Simulation summary

CsCl-type cesium auride (space group Pm$\bar{3}$m), uniaxially strained by -2.4% along [001] / r2SCAN+D3(BJ) / atomic volume 37 A^3/atom; vs experiment: unstrained CsAu (Pm-3m): volume = 38.71 Å³/atom (diffraction)
PtNiGe$_3$ (space group P3m1) / PBEsol / atomic volume 16 A^3/atom
ordered Ta$_{0.5}$Nb$_{0.5}$Co$_2$ (space group P$\bar{3}$m1), (0001) plane strained biaxially by -1% / MACE-MPA-0 (machine-learned potential) / atomic volume 13 A^3/atom
ordered W$_{0.25}$Mo$_{0.75}$S$_2$ (space group P$\bar{6}$m2), (0001) plane strained biaxially by -0.5% / GFN1-xTB (tight binding) (remark: doubtful: it relaxed to a cell whose proportions differ from the given one's by over 8%) / atomic volume 17 A^3/atom
SrSnS$_3$ (space group Pnma) / MACE-MPA-0 (machine-learned potential) / atomic volume 24 A^3/atom
In$_2$GaBN$_4$ (space group Cm) / GFN1-xTB (tight binding) / atomic volume 13 A^3/atom
δ′-NbN (space group P63/mmc), +1.6% biaxial strain in the (0001) plane / r2SCAN / atomic volume 11 A^3/atom; vs experiment: unstrained NbN (P63/mmc): volume = 10.55 Å³/atom (diffraction)
GaScO$_3$ (space group R$\bar{3}$) / PET-MAD-S 1.6 (machine-learned potential) / atomic volume 11 A^3/atom
Ru (space group Fm-3m) / MACE-MPA-0 (machine-learned potential) / atomic volume 14 A^3/atom; vs experiment: Ru (P63/mmc): volume = 13.55 Å³/atom (diffraction)
ordered Ba$_{0.5}$Sr$_{0.5}$HfO$_3$ (space group Fm$\bar{3}$m), (111) biaxial strain, ε = -1% / PET-MAD-S 1.6 (machine-learned potential) / atomic volume 14 A^3/atom
MnNbS$_4$ (space group Amm2), (100) plane strained biaxially by +2.4% / rev-vdW-DF2 / atomic volume 19 A^3/atom
Ba$_2$ZrSnO$_6$ (space group P4/mmm), uniaxially strained by +1% along [100] / rSCAN / atomic volume 15 A^3/atom
copper gallium diselenide (space group Cm) / LDA / atomic volume 21 A^3/atom; vs experiment: CuGaSe2 (I-42d): volume = 21.76 Å³/atom (293 K, diffraction)
CsPd2F5 (space group Imma), +0.75% biaxial strain in the (001) plane / PBE / atomic volume 19 A^3/atom; vs experiment: unstrained CsPd2F5 (Imma): volume = 17.03 Å³/atom (diffraction)
AlBN2 (space group P-3m1) / PBE+D3(BJ) / atomic volume 12 A^3/atom
ordered CdS$_{0.8}$Te$_{0.2}$ (space group I4/m) / LDA / atomic volume 21 A^3/atom
Nb$_3$CN$_2$ (space group C2/m), (001) plane strained biaxially by -1.5% / PBE / atomic volume 11 A^3/atom
CoPbH3 (space group Cmcm), at 4 GPa / LDA / atomic volume 10 A^3/atom
ZrYAg$_6$ (space group R$\bar{3}$m) / PBEsol / atomic volume 19 A^3/atom
Ga$_4$AsN$_3$ (space group P$\bar{4}$3m) / GFN1-xTB (tight binding) / atomic volume 15 A^3/atom
diamond cubic tin / r2SCAN / atomic volume 35 A^3/atom; vs experiment: volume = 34.19 Å³/atom (diffraction)
ordered In$_{0.75}$Ga$_{0.25}$P (space group R3m) / PET-OMAD-S (machine-learned potential) / atomic volume 24 A^3/atom
Y$_2$HfGeO$_7$ (space group Cm) / PBEsol / atomic volume 15 A^3/atom
MnPdAsCl (space group P3m1), at 4 GPa / PBEsol / atomic volume 16 A^3/atom